Calculated properties

With r2SCAN, we obtain for cubic PbAgLi2 (space group F-43m) a plasma energy ħω_p of 6.4 eV, a square root of the mean-square Fermi velocity of 1.06 ×10⁶ m/s, a density of states at the Fermi level for both spins of 0.26 per eV per atom, a dimensionless electron–phonon coupling (EPC) strength λ of 0.47, a transport EPC parameter of 0.44 and a phonon energy ħω where cumulative λtr(ω) reaches λtr/2 of 8.3 meV.
Calculations on orthorhombic Sc4P3Se (space group Cmmm) with r2SCAN yield a plasma energy ħω_p along a of 3.9 eV, a b-axis plasma energy of 4.0 eV and a ħω_p,c of 4.1 eV.
Calculations on hexagonal Zn2AgRhBa4 (space group P-6m2) with r2SCAN yield a plasma energy ħω_p of 2.3 eV, a square root of the mean-square Fermi velocity of 0.38 ×10⁶ m/s, a density of states at the Fermi level for both spins of 0.56 per eV per atom, a dimensionless electron–phonon coupling (EPC) strength λ of 0.26, a transport EPC parameter of 0.29 and a phonon energy ħω where cumulative λtr(ω) reaches λtr/2 of 7.5 meV.
Calculations on orthorhombic Ti3Se (space group Cmcm) with r2SCAN yield a plasma energy ħω_p along a of 2.2 eV, a b-axis plasma energy of 2.3 eV and a ħω_p,c of 2.3 eV.
With r2SCAN, we obtain for tetragonal RhMg2 (space group I4/mmm) a plasma energy ħω_p of 5.6 eV, a square root of the mean-square Fermi velocity of 0.81 ×10⁶ m/s, a density of states at the Fermi level for both spins of 0.30 per eV per atom, a dimensionless electron–phonon coupling (EPC) strength λ of 0.17, a transport EPC parameter of 0.17 and a phonon energy ħω where cumulative λtr(ω) reaches λtr/2 of 15 meV.
Calculations on tetragonal Rh2ThB2C (space group I4/mmm) with r2SCAN yield a plasma energy ħω_p along a of 4.2 eV and a ħω_p,c of 4.8 eV.
With PBEsol+SOC, we obtain for alpha-diplatinum silicide a plasma energy ħω_p along a of 5.7 eV and a ħω_p,c of 8.2 eV.
Calculations on VWMo2 (space group Fm-3m) with r2SCAN yield a plasma energy ħω_p of 7.5 eV, a square root of the mean-square Fermi velocity of 0.85 ×10⁶ m/s, an ω_log of 24 meV, a coupling-weighted RMS phonon energy of 26 meV, a λ⟨ω²⟩ of 160 meV² and a phonon energy at which the cumulative electron-phonon coupling λ(ω) reaches half its total of 26 meV.
With r2SCAN, we obtain for hexagonal AlNiLu (space group P-62m) a plasma energy ħω_p along a of 3.7 eV and a ħω_p,c of 5.7 eV.
Calculations on tetragonal In8Mg4Ba (space group I4/mmm) with r2SCAN yield a plasma energy ħω_p of 5.9 eV, a square root of the mean-square Fermi velocity of 0.95 ×10⁶ m/s, an ω_log of 8.1 meV, a coupling-weighted RMS phonon energy of 11 meV, a λ⟨ω²⟩ of 74 meV² and a phonon energy at which the cumulative electron-phonon coupling λ(ω) reaches half its total of 7.4 meV.
Calculations on hexagonal Sn5Ba (space group P6/mmm) with PBEsol+SOC yield a plasma energy ħω_p of 6.1 eV, a square root of the mean-square Fermi velocity of 0.97 ×10⁶ m/s, a density of states at the Fermi level for both spins of 0.43 per eV per atom, a dimensionless electron–phonon coupling (EPC) strength λ of 0.83, a transport EPC parameter of 0.83 and a phonon energy ħω where cumulative λtr(ω) reaches λtr/2 of 5.9 meV. Experimentally, it has an electron–phonon coupling constant of 0.77 (single crystal, by McMillan's formula, McMillan equation with mu* = 0.15).
With r2SCAN, we obtain for cubic In12RhLa4 (space group Im-3m) a plasma energy ħω_p of 3.3 eV, a square root of the mean-square Fermi velocity of 0.58 ×10⁶ m/s, a density of states at the Fermi level for both spins of 0.33 per eV per atom, a dimensionless electron–phonon coupling (EPC) strength λ of 0.29, a transport EPC parameter of 0.29 and a phonon energy ħω where cumulative λtr(ω) reaches λtr/2 of 11 meV.
With r2SCAN, we obtain for tetragonal PdRu4Sc5 (space group P4/mmm) a plasma energy ħω_p along a of 5.7 eV and a ħω_p,c of 5.3 eV.
Calculations on hexagonal Ru3W (space group P63/mmc) with r2SCAN yield a plasma energy ħω_p of 5.7 eV, a square root of the mean-square Fermi velocity of 0.39 ×10⁶ m/s, an ω_log of 18 meV, a coupling-weighted RMS phonon energy of 19 meV, a λ⟨ω²⟩ of 330 meV² and a phonon energy at which the cumulative electron-phonon coupling λ(ω) reaches half its total of 18 meV.
With PBEsol+SOC, we obtain for Heusler SnPd2Sc a plasma energy ħω_p of 4.3 eV, a square root of the mean-square Fermi velocity of 0.53 ×10⁶ m/s, an ω_log of 7.2 meV, a coupling-weighted RMS phonon energy of 9.7 meV, a λ⟨ω²⟩ of 71 meV² and a phonon energy at which the cumulative electron-phonon coupling λ(ω) reaches half its total of 7.2 meV.
Calculations on orthorhombic CuIr2Y2 (space group Immm) with r2SCAN yield a plasma energy ħω_p along a of 3.9 eV, a b-axis plasma energy of 4.2 eV and a ħω_p,c of 3.8 eV.
With PBEsol+SOC, we obtain for hexagonal AuPdSr2As2 (space group P-6m2) a plasma energy ħω_p of 3.6 eV, a square root of the mean-square Fermi velocity of 0.72 ×10⁶ m/s, a density of states at the Fermi level for both spins of 0.22 per eV per atom, a dimensionless electron–phonon coupling (EPC) strength λ of 0.23, a transport EPC parameter of 0.23 and a phonon energy ħω where cumulative λtr(ω) reaches λtr/2 of 12 meV.
Calculations on Sc2InN (space group P63/mmc) with r2SCAN yield a plasma energy ħω_p of 4.3 eV, a square root of the mean-square Fermi velocity of 0.47 ×10⁶ m/s, an ω_log of 23 meV, a coupling-weighted RMS phonon energy of 33 meV, a λ⟨ω²⟩ of 360 meV² and a phonon energy at which the cumulative electron-phonon coupling λ(ω) reaches half its total of 27 meV.
Calculations on tetragonal Al4CoSc2Si2 (space group I4/mmm) with r2SCAN yield a plasma energy ħω_p of 3.0 eV, a square root of the mean-square Fermi velocity of 0.51 ×10⁶ m/s, a density of states at the Fermi level for both spins of 0.22 per eV per atom, a dimensionless electron–phonon coupling (EPC) strength λ of 0.16, a transport EPC parameter of 0.18 and a phonon energy ħω where cumulative λtr(ω) reaches λtr/2 of 26 meV.
Calculations on orthorhombic Zr4SiN2 (space group Cmcm) with r2SCAN yield a plasma energy ħω_p of 2.9 eV, a square root of the mean-square Fermi velocity of 0.34 ×10⁶ m/s, an ω_log of 25 meV, a coupling-weighted RMS phonon energy of 33 meV, a λ⟨ω²⟩ of 560 meV² and a phonon energy at which the cumulative electron-phonon coupling λ(ω) reaches half its total of 23 meV.
With PBEsol+SOC, we obtain for orthorhombic SnPd2 (space group Pnma) a plasma energy ħω_p of 4.7 eV, a square root of the mean-square Fermi velocity of 0.60 ×10⁶ m/s, an ω_log of 9.0 meV, a coupling-weighted RMS phonon energy of 12 meV, a λ⟨ω²⟩ of 50 meV² and a phonon energy at which the cumulative electron-phonon coupling λ(ω) reaches half its total of 9.4 meV.
With PBEsol+SOC, we obtain for orthorhombic CuPt2Sr2 (space group Immm) a plasma energy ħω_p of 3.8 eV, a square root of the mean-square Fermi velocity of 0.58 ×10⁶ m/s, a density of states at the Fermi level for both spins of 0.37 per eV per atom, a dimensionless electron–phonon coupling (EPC) strength λ of 0.22, a transport EPC parameter of 0.22 and a phonon energy ħω where cumulative λtr(ω) reaches λtr/2 of 10 meV.
With r2SCAN, we obtain for rhombohedral ZnCu6 (space group R-3) a plasma energy ħω_p along a of 9.3 eV and a ħω_p,c of 9.2 eV.
Calculations on tetragonal SnAuNb2 (space group I4/mmm) with PBEsol+SOC yield a plasma energy ħω_p along a of 4.9 eV and a ħω_p,c of 3.4 eV.
With r2SCAN, we obtain for RuO3 (space group P6322) a plasma energy ħω_p along a of 1.9 eV and a ħω_p,c of 3.2 eV.
With r2SCAN, we obtain for cubic Ga2PtLi (space group Fm-3m) a plasma energy ħω_p of 7.3 eV, a square root of the mean-square Fermi velocity of 1.17 ×10⁶ m/s, a density of states at the Fermi level for both spins of 0.21 per eV per atom, a dimensionless electron–phonon coupling (EPC) strength λ of 0.50, a transport EPC parameter of 0.49 and a phonon energy ħω where cumulative λtr(ω) reaches λtr/2 of 9.6 meV.
Calculations on CaIrGe3 (space group I4mm) with PBEsol+SOC yield a plasma energy ħω_p along a of 3.6 eV and a ħω_p,c of 4.7 eV.
With r2SCAN, we obtain for orthorhombic Pd5CaSi2 (space group Immm) a plasma energy ħω_p of 4.4 eV, a square root of the mean-square Fermi velocity of 0.59 ×10⁶ m/s, an ω_log of 13 meV, a coupling-weighted RMS phonon energy of 20 meV, a λ⟨ω²⟩ of 130 meV² and a phonon energy at which the cumulative electron-phonon coupling λ(ω) reaches half its total of 11 meV.
Calculations on tetragonal Al3Ga4ZnBa2 (space group P-4m2) with r2SCAN yield a plasma energy ħω_p along a of 4.3 eV and a ħω_p,c of 2.9 eV.
Calculations on orthorhombic Ni6MoNb (space group Pmm2) with r2SCAN yield a plasma energy ħω_p of 3.2 eV, a square root of the mean-square Fermi velocity of 0.26 ×10⁶ m/s, an ω_log of 22 meV, a coupling-weighted RMS phonon energy of 24 meV, a λ⟨ω²⟩ of 140 meV² and a phonon energy at which the cumulative electron-phonon coupling λ(ω) reaches half its total of 22 meV.
With r2SCAN, we obtain for orthorhombic CuTiSi (space group Pnma) a plasma energy ħω_p along a of 3.2 eV, a b-axis plasma energy of 2.3 eV and a ħω_p,c of 2.4 eV.
With r2SCAN, we obtain for tetragonal Mo2Si (space group I4/mcm) a plasma energy ħω_p of 4.8 eV, a square root of the mean-square Fermi velocity of 0.44 ×10⁶ m/s, an ω_log of 20 meV, a coupling-weighted RMS phonon energy of 24 meV, a λ⟨ω²⟩ of 370 meV² and a phonon energy at which the cumulative electron-phonon coupling λ(ω) reaches half its total of 20 meV.